DFT results

Formula; Symmetry; System; Theory; Remark; Result; experiment
Ge3Si3N8; R-3m; -; DFT-PBE; -; "lattice parameter a 5.695 Å; c-axis lattice parameter 13.94 Å"; -
Zr3WMo2N6; P1; -; DFT-r2SCAN; -; "lattice parameter a 5.146 Å; lattice constant b 5.146 Å; c-axis lattice parameter 6.528 Å"; -
ordered Ga0.5Al1.5O3; R3; Al-site Zn (site 1 of 3), 1 of 12 replaced; DFT-PBEsol; -; "lattice parameter a 4.855 Å; c-axis lattice parameter 13.17 Å; average bond length at the dopant site (6 nearest neighbors) 2.037 Å; per-atom volume change ΔV/V_0 1.329 %"; -
Ga3Sn; Cm; -; DFT-PBEsol; -; "lattice parameter a 7.595 Å; lattice constant b 5.121 Å; c-axis lattice parameter 4.467 Å"; -
TiSiC2; P3m1; -; DFT-PBEsol; -; "lattice parameter a 3.179 Å; c-axis lattice parameter 15.91 Å"; -
LiH2OCl; Cmcm; -; DFT-PBEsol; -; "lattice parameter a 7.558 Å; lattice constant b 7.552 Å; c-axis lattice parameter 7.515 Å; mass per unit volume 1.871 g/cm³; nearest-neighbor distance averaged over all atoms 1.421 Å; mean interatomic distance between chlorine and its 2 nearest neighbouring atoms 2.107 Å"; "a = 7.583, b = 7.681, c = 7.623 Å (diffraction, on the paper's own axes); LiH2OCl (tetragonal): density 1.73 g/cm³"
BeGeAs2; P3m1; -; DFT-PBEsol; -; "lattice parameter a 3.803 Å; c-axis lattice parameter 6.281 Å"; -
K3Au3Sb2; R-3m; Sb-site Se, 1 of 8 replaced; DFT-PBE; -; "lattice parameter a 6.379 Å; c-axis lattice parameter 21.59 Å; average bond length at the dopant site (3 nearest neighbors) 2.707 Å; per-atom volume change ΔV/V_0 -1.018 %"; -
WVO4; Cmmm; -; DFT-PBEsol; not the ground state; "lattice parameter a 6.598 Å; lattice constant b 6.771 Å; c-axis lattice parameter 2.786 Å"; -
ZnSiPAs; Cc; Si-site Ga, 1 of 8 replaced; DFT-PBEsol; -; "lattice parameter a 7.758 Å; lattice constant b 7.738 Å; c-axis lattice parameter 6.589 Å; average bond length at the dopant site (4 nearest neighbors) 2.380 Å; per-atom volume change ΔV/V_0 0.563 %"; -
Sc2F3Br3; -; Br-site Se in a sheet, 1 of 12 replaced; DFT-PBE; -; "lattice parameter a 6.203 Å; separation of the outermost nuclei along the surface normal 2.835 Å; average bond length at the dopant site (3 nearest neighbors) 2.819 Å; relative change in area per atom -0.539 %"; -
Ba3Au2; R-3; -; DFT-PBEsol; -; "lattice parameter a 9.948 Å; c-axis lattice parameter 18.85 Å"; -
Mg2PdAg; P4/mmm; Ag-site Li, 1 of 8 replaced; DFT-PBE; -; "lattice parameter a 3.237 Å; c-axis lattice parameter 6.652 Å; average bond length at the dopant site (14 nearest neighbors) 3.056 Å; per-atom volume change ΔV/V_0 0.146 %"; -
LaNiZn; P-62m; -; DFT-PBEsol; -; "lattice parameter a 7.107 Å; c-axis lattice parameter 3.897 Å; mass per unit volume 7.684 g/cm³; nearest-neighbor distance averaged over all atoms 2.716 Å; minimum atomic pair distance r_min 2.534 Å"; a = 7.285, c = 3.938 Å (single crystal, single-crystal diffraction)
Ti3CN2; P-1; -; DFT-r2SCAN; -; "lattice parameter a 4.259 Å; lattice constant b 5.223 Å; c-axis lattice parameter 6.029 Å"; -
PbZnS2; R-3m; with -4.5% equibiaxial strain parallel to (0001) in the ordered crystal's frame; rev-vdW-DF2; -; "lattice parameter a 3.749 Å; c-axis lattice parameter 47.95 Å"; -
ordered Ge0.75Si0.25O2; Cmmm; O-site As (site 3 of 3), 1 of 16 replaced; DFT-r2SCAN; -; "lattice parameter a 6.925 Å; lattice constant b 7.281 Å; c-axis lattice parameter 5.483 Å; average bond length at the dopant site (3 nearest neighbors) 2.422 Å; per-atom volume change ΔV/V_0 28.83 %"; -
ordered Zr0.5Ti0.5N; P4/mmm; N-site O (next to 2 Ti and 4 Zr), 1 of 16 replaced; DFT-PBE; -; "lattice parameter a 3.147 Å; c-axis lattice parameter 4.451 Å; average bond length at the dopant site (6 nearest neighbors) 2.312 Å; per-atom volume change ΔV/V_0 0.199 %"; -
ordered Cd0.4Zn0.6S0.8Se0.2; R3m; -; DFT-PBE; -; "lattice parameter a 4.019 Å; c-axis lattice parameter 49.69 Å; mass per unit volume 4.502 g/cm³; nearest-neighbor distance averaged over all atoms 2.432 Å; minimum atomic pair distance r_min 2.350 Å"; -
SrCdF4; R-3m; Sr-site Ag, 1 of 4 replaced; DFT-PBEsol; -; "lattice parameter a 3.991 Å; c-axis lattice parameter 18.66 Å; average bond length at the dopant site (8 nearest neighbors) 2.406 Å; per-atom volume change ΔV/V_0 -0.914 %"; -
AlN; F-43m; -; DFT-PBEsol; -; lattice parameter a 4.378 Å; a = 4.38 Å (zincblende)
rock-salt ZrN; -; N-site B, doped with 12.5% boron; DFT-PBEsol; -; "lattice parameter a 4.591 Å; average bond length at the dopant site (6 nearest neighbors) 2.306 Å; per-atom volume change ΔV/V_0 2.441 %"; -
Mg3Zn2O5; R-3m; -; DFT-PBE; -; "lattice parameter a 3.035 Å; c-axis lattice parameter 37.00 Å"; -
Hf5C2N3; C2/m; Hf-site W (site 3 of 3), doped with 6.67% tungsten; DFT-PBEsol; -; "lattice parameter a 10.63 Å; lattice constant b 3.207 Å; c-axis lattice parameter 7.850 Å; average bond length at the dopant site (6 nearest neighbors) 2.267 Å; per-atom volume change ΔV/V_0 -1.063 %"; -
Hf2TiCN2; P3m1; Hf-site Zr (site 3 of 4), doped with 25% zirconium; DFT-PBE; -; "lattice parameter a 3.188 Å; c-axis lattice parameter 15.49 Å; average bond length at the dopant site (6 nearest neighbors) 2.307 Å; per-atom volume change ΔV/V_0 0.712 %"; -
NbWS2Te2; -; freestanding sheet; DFT-r2SCAN; -; "lattice parameter a 3.464 Å; lattice constant b 6.007 Å; separation of the outermost nuclei along the surface normal 3.359 Å"; -
GaPO4; I-4; -; DFT-PBE; -; "lattice parameter a 4.999 Å; c-axis lattice parameter 7.492 Å; mass per unit volume 2.921 g/cm³; nearest-neighbor distance averaged over all atoms 1.597 Å; minimum atomic pair distance r_min 1.547 Å"; GaPO4 (α-quartz homeotype, P3121): density 3.57 g/cm³ (single crystal, 298 K)
Ta2TiCN2; Pm; -; DFT-r2SCAN; -; "lattice parameter a 5.082 Å; lattice constant b 2.904 Å; c-axis lattice parameter 5.250 Å; lattice angle β of the conventional cell 118.9 degrees"; -
ZrC; I4/mmm; -; DFT-PBEsol; -; "lattice parameter a 3.303 Å; c-axis lattice parameter 4.671 Å; mass per unit volume 6.726 g/cm³; nearest-neighbor distance averaged over all atoms 2.335 Å; mean interatomic distance between zirconium and its 6 nearest neighbouring atoms 2.336 Å"; ZrC (Fm-3m): density 6730 kg/m³
cubic Laves phase LuFe2; -; Lu-site Sc, doped with 25% scandium; DFT-PBE; -; "lattice parameter a 7.092 Å; average bond length at the dopant site (16 nearest neighbors) 2.963 Å; per-atom volume change ΔV/V_0 -1.907 %"; -
SiC; P6_3mc; C-site B (site 1 of 2), biaxial ε_∥ = +4.5% on (0001), 6.25% B; DFT-PBE; -; "lattice parameter a 3.233 Å; c-axis lattice parameter 10.12 Å; average bond length at the dopant site (4 nearest neighbors) 1.994 Å; per-atom volume change ΔV/V_0 0.660 %"; -
CrAsBr; P3m1; S substituting for Br, 1 in 9; rev-vdW-DF2; -; "lattice parameter a 3.556 Å; c-axis lattice parameter 5.731 Å; average bond length at the dopant site (3 nearest neighbors) 2.274 Å; per-atom volume change ΔV/V_0 -3.945 %"; -